Calculated properties

compound & space group & system & method & volume [Å³ per atom] & lab value \\
\hline
Hg3ZnS2Se2 & Cmm2 & -1% uniaxial strain along [100] & mBEEF & 25.9 & - \\
GaCuPd2 & P4/mmm, #123 & (001) plane strained biaxially by -0.8% & GGA-PBEsol & 13.5 & - \\
stannite Cu2CdSnSe4 & I-42m & -1% uniaxial strain along [100] & vdW-DF & 27.7 & unstrained Cu2CdSnSe4 (I-42m): volume = 24.26 Å³/atom (diffraction) \\
PtZrMg & P-62m, #189 & - & MS0 & 18.7 & - \\